Simulation summary

Ga4ZnPd3Y2 in P-4m2 was studied in DFT-r2SCAN, where its mean Bader atomic volume of yttrium equals 16.2 Å3, its mean Bader atomic volume of palladium equals 22.5 Å3, its mean Bader atomic volume of zinc equals 16.1 Å3 and its mean Bader atomic volume of gallium equals 16.7 Å3.
Within DFT-r2SCAN, Zn8Mg3Ca in R3m is found to have an average partial charge on calcium by Bader partitioning of 1.28 e, an average partial charge on magnesium by Bader partitioning of 1.52 e and an average partial charge on zinc by Bader partitioning of -0.73 e.
Zn4Au3AgBa2 in P-4m2 was studied in DFT-r2SCAN, where its bulk resistivity times mean free path along the axis where the product is largest equals 24.8 ×10⁻¹⁶ Ω m².
Pt3PdAg2S8 in P2/m was studied in r2SCAN + spin-orbit coupling, where its energy separation of the spin-split valence bands equals 0.00 meV, its linear spin-splitting coefficient for holes equals 0.00 eV Å, its conduction-band spin splitting equals 0.00 meV and its spin-splitting coefficient α for conduction electrons equals 0.00 eV Å.
Within r2SCAN+U+rVV10 shifted to the HSE06 gap, MoCuRbCl6 in C2 is found to have a calculated onset energy in excess of the band gap Eg of 0.09 eV, a photon energy at which the direct absorption coefficient reaches 10 μm⁻¹ of 2.22 eV, a coefficient of direct absorption for 589 nm light of 4.5 per μm and a theoretical maximum power conversion efficiency of a 0.5 μm thick solar cell from direct absorption of 20.1 %.
C12H10Cl2HgN4O2 in P2/c was studied in r2SCAN+rVV10, where its bulk modulus K equals 18 GPa.
AlMg3 in Pm-3m was studied in DFT-r2SCAN, where its unscreened free-electron (Drude) plasma energy equals 7.87 eV, its lowest plasmon frequency equals 12.14 eV, its plasmonic quality factor −ε1/ε2 at 633 nm equals 1.5, its solar absorptivity of the opaque material equals 14 %, its visible transmittance T_vis at a film thickness of 10 nm equals 17 % and its mean imaginary part of the interband dielectric function from 800 to 2500 nm equals 53.
Within r2SCAN+rVV10, C6H12CaO14P2 in P-1 is found to have an atomic volume of 9.6 Å³ per atom. In the lab, it shows a volume of 10.33 Å³/atom (diffraction).
CaY2Pd3 in P4/mmm was studied in DFT-r2SCAN, where its heat of formation equals -0.83 eV per atom.
PbB5O7F3 in Cmc21 was studied in DFT-r2SCAN, where its electron occupation of the 6s subshell per lead atom equals 1.9, its centre of gravity of the occupied Pb 6s states with respect to the top of the valence band equals -4.12 eV, its electron occupation of the 6p subshell per lead atom equals 0.7, its centre of gravity of the occupied Pb 6p states with respect to the top of the valence band equals -3.41 eV, its electron occupation of the 2p subshell per boron atom equals 1.0 and its centre of gravity of the occupied B 2p states with respect to the top of the valence band equals -5.48 eV.
ZnSrOSe in Cmc21 was studied in DFT-r2SCAN, where its electron occupation of the 3d subshell per zinc atom equals 9.9, its centre of gravity of the occupied Zn 3d states with respect to the top of the valence band equals -5.49 eV, its electron occupation of the 2p subshell per oxygen atom equals 5.4, its centre of gravity of the occupied O 2p states with respect to the top of the valence band equals -2.24 eV, its electron occupation of the 4p subshell per selenium atom equals 5.3 and its centre of gravity of the occupied Se 4p states with respect to the top of the valence band equals -1.50 eV.
Within DFT-r2SCAN, YbPd2Si in Pnma is found to have a d ln M/d ln V of -0.72 and an inverse volume compressibility of 121 GPa.
Rh5Fe4 in I4/mmm was studied in DFT-r2SCAN, where its σ_abs/V for a small spherical nanoparticle in water at λ = 400–700 nm equals 9.6 μm²/μm³ and its σ_abs/V for a small spherical nanoparticle in water at λ = 700–1350 nm equals 3.1 μm²/μm³.
AuPd8Te2 in C2/m was studied in DFT-r2SCAN, where its mean Bader atomic volume of palladium equals 16.0 Å3, its mean Bader atomic volume of gold equals 18.1 Å3 and its mean Bader atomic volume of tellurium equals 19.7 Å3.
Pt2La3Ge3 in Cmcm was studied in DFT-r2SCAN, where its unscreened free-electron (Drude) plasma energy equals 2.19 eV, its lowest unscreened intraband plasma energy over electric-field directions equals 1.10 eV, its lowest plasmon frequency equals 13.80 eV, its solar absorptivity of the opaque material equals 52 %, its visible transmittance T_vis at a film thickness of 10 nm equals 33 % and its energy width ΔE of the hyperbolic window equals 0.00 eV.
Within DFT-r2SCAN, Zn2ScSi2 in C2/m is found to have a Zn quadrupolar coupling constant CQ (absolute value) of 16.6 MHz, a highest Zn NQR frequency of 4.83 MHz, a silicon electric field gradient (Vzz) of 3.78 ×10²¹ V/m² and a ηQ(Si) of 0.39.
VFeZn in P3m1 was studied in DFT-r2SCAN, where its local magnetic moment on V equals -1.02 μ_B and its local magnetic moment on Fe equals 2.43 μ_B.
CuY3 in Cmcm was studied in DFT-r2SCAN, where its copper electric field gradient (Vzz) equals 4.12 ×10²¹ V/m², its ηQ(Cu) equals 0.09, its Cu quadrupolar coupling constant CQ (absolute value) equals 21.9 MHz and its highest Cu NQR frequency equals 11.0 MHz.
TaCr3Cu2S8 in Pmma was studied in DFT-r2SCAN, where its largest sphere-integrated spin magnetisation equals 2.75 μ_B and its energy of the most stable non-altermagnetic spin configuration with respect to the most stable altermagnetic one equals -15 meV per magnetic atom.
Within DFT-r2SCAN, iridium-193 Mössbauer spectra of CuIrRhTa in F-43m is found to have a δIS (Ir, rel. to Ir metal) of 0.49 mm/s and an Ir quadrupole splitting of 0.00 mm/s.
silver nitrite in C2 was studied in r2SCAN+rVV10 shifted to the HSE06 gap, where its refractive index n (λ → ∞) equals 1.99, its high-frequency dielectric constant equals 3.96, its real refractive index (589 nm) equals 2.07, its double refraction at long wavelengths equals 0.470, its optical anisotropy Δn (589 nm) equals 0.548 and its Abbe number equals 15.
Al2Pt7CaBa2 in R-3m was studied in DFT-r2SCAN, where its bulk resistivity times mean free path along the axis where the product is largest equals 32.7 ×10⁻¹⁶ Ω m².
Within DFT-r2SCAN, NiMgAs in P4/nmm is found to have a magnesium electric field gradient (Vzz) of -0.95 ×10²¹ V/m², a ηQ(Mg) of 0.00, a Mg quadrupolar coupling constant CQ (absolute value) of 4.57 MHz, a highest Mg NQR frequency of 1.37 MHz, a nickel electric field gradient (Vzz) of 2.01 ×10²¹ V/m² and a ηQ(Ni) of 0.00.
Within DFT-r2SCAN, lanthanum tungsten nitride in P4mm is found to have a mean Bader atomic volume of lanthanum of 18.4 Å3, a mean Bader atomic volume of tungsten of 9.9 Å3 and a mean Bader atomic volume of nitrogen of 13.0 Å3.
Within r2SCAN+rVV10, PuPm2Cs2S6 in C2/m is found to have an electron effective mass m* of 50.00 mₑ.
Within r2SCAN+rVV10, Cs3Bi2NpSe6 in C2/m is found to have a dNN(Bi–Se) of 2.97 angstrom, a dNN(Np–Se) of 2.97 angstrom and a dNN(Cs–Se) of 3.57 angstrom.
Ru2Mg5Ce in P42/ncm was studied in DFT-r2SCAN, where its heat of formation equals -0.26 eV per atom.
rubidium dysprosium sulfate in Pnna was studied in DFT-r2SCAN, where its rubidium electric field gradient (Vzz) equals 2.08 ×10²¹ V/m², its ηQ(Rb) equals 0.77, its Rb quadrupolar coupling constant CQ (absolute value) equals 6.72 MHz, its highest Rb NQR frequency equals 3.68 MHz, its sulfur electric field gradient (Vzz) equals 0.66 ×10²¹ V/m² and its ηQ(S) equals 0.33.
Within DFT-r2SCAN, alpha-dibismuth trimolybdenum dodecaoxide is found to have an electron effective mass m* of 2.60 mₑ.
Within r2SCAN+rVV10, SrCaZnSbAs in Cmc21 is found to have an atomic volume of 27.3 Å³ per atom.
ZnAu3Sr2Ge4 in P-4m2 was studied in DFT-r2SCAN, where its total DOS at the Fermi energy calculated with SOC equals 0.33 per eV per atom.
AuAgBaGeSe4 in C2 was studied in DFT-HSE06, where its calculated band gap Eg equals 0.82 eV.